First-principles data

1. Pt5Cu3 (P4/mmm): MACE-MPA-0 (machine-learned potential) minimum optical phonon frequency ω_min at the Γ point (imaginary modes negative) 45.34 cm-1
2. La4Ge2SSe (Cmmm): HSE06 average DOS within approximately ±0.4 eV of the Fermi level 0.221 states/eV per atom
3. orthorhombic titanium iron germanide (TiFe6Ge6) (Immm), cell parameters taken from MnFe6Ge6: r²SCAN average distance from each atom to its closest neighbor 2.508 Å, average nearest-neighbor distance at the 20-coordinate Ti site 3.069 Å
4. Lu3Si5N9O (Pbcm): optB88-vdW (remark: doubtful: it includes the strain energy of another functional's geometry) E_form -1.7 eV per atom
5. trigonal CsKSF6 (P312): HSE06+BSE lowest direct exciton binding energy 2.256 eV, lowest bright exciton energy 3.113 eV, strong-absorption onset (α = 10 μm⁻¹) 2.993 eV, optical reflectivity at a wavelength of 589 nm 5.847 %, index of refraction at 589 nm 1.638
6. triclinic lanthanum aluminum indium oxide (La4Al3InO12) (P-1): r²SCAN ρ_calc 6.701 g/cm^3, average distance from each atom to its closest neighbor 2.006 Å, lattice constant a 5.459 Å, lattice constant b 5.493 Å, length of lattice vector c 7.797 Å, average nearest-neighbor distance at the 6-coordinate Al site 1.923 Å
7. monoclinic titanium tin platinum sulfide (TiSnPt2S8) (C2/m): HSE06 calculated smallest direct gap 1.480 eV
8. Rh7Pt (Fmm2): LAK (remark: doubtful: it includes the strain energy of another functional's geometry) E_form 0.1 eV per atom
9. tetragonal Sr2CdPBi (P4/mmm): PET-MAD-S 1.6 (machine-learned potential) E_form -0.8 eV per atom
10. trigonal SrGaSiH (P3m1), -1.2% biaxial strain parallel to (10-10): PBEsol+D3 volume 18 Å3/atom; vs measured: unstrained SrGaSiH (P3m1): volume = 19.00 Å³/atom (diffraction)
11. tetragonal potassium zinc tin selenide (K2ZnSnSe4) (I-42m): SevenNet-0 (machine-learned potential) (remark: without LO-TO splitting) highest phonon wavenumber at q = 0 (without LO–TO splitting) 217 cm-1
12. monoclinic La2SiO5 (C2/c), -1.5% biaxial strain parallel to (001): PBEsol electron effective mass m* 0.71 m_0
13. tetragonal strontium magnesium titanium nitride (SrMgTi2N4) (P4mm): r2SCAN-L volume 13 Å3/atom
14. IrCo2NiGa4 (R-3m): MACE-MPA-0 (machine-learned potential) C44 38.03 GPa, ν_VRH 0.381, polycrystalline P-wave velocity 4.819 km s⁻¹, polycrystalline transverse sound velocity 2.117 km s⁻¹, Debye temperature from elastic constants 304.3 K
15. TaB (Cmcm), -0.5% biaxial strain in the (001) plane: r²SCAN average DOS within approximately ±0.2 eV of the Fermi level 0.194 states/eV per atom, mean Fermi velocity ⟨vF⟩ 6.936 10⁵ m/s, E_strained − E_unstrained 1.170 meV atom⁻¹, mean in-plane stress σ∥ (positive = tensile) -3.223 GPa
16. Ba2ZnF6 (I4/mmm): WC calculated Eg 4.8 eV
17. GdNiO2 (P4/mmm): r2SCAN+SOC magnetic moment 2.0 μB/atom
18. tetragonal SnGeO4 (I-4): HSE06 volume 20 Å3/atom
19. Hf3ZrSe3Te5 (P3m1), at 3 GPa: r2SCAN+D3(BJ) lattice constant a 3.816 Å, length of lattice vector c 25.14 Å, ρ_calc 7.863 g/cm^3, average distance from each atom to its closest neighbor 2.752 Å
20. Ag3Ir2Co5 (P3m1): v2-sregTM magnetic moment 0.9 μB/atom
21. orthorhombic hafnium zirconium nitride (HfZr2N) (Immm), +1.5% biaxial strain parallel to (001): r²SCAN (remark: doubtful) E_strained − E_unstrained 8.309 meV atom⁻¹
22. rhombohedral zirconium selenide (Zr5Se8) (R-3m): r²SCAN volume 24 Å3/atom
23. orthorhombic Ti-Ta-Mo compound TiTa2Mo (Immm): EAM (force field) volume 17 Å3/atom
24. tetragonal calcium silver germanide (CaAg6Ge2) (P4/mmm), +2% (001) biaxial strain, out-of-plane dimension fixed: PET-OMat-S (machine-learned potential) E_strained − E_unstrained 6.314 meV atom⁻¹, mean in-plane stress σ∥ (positive = tensile) 2.443 GPa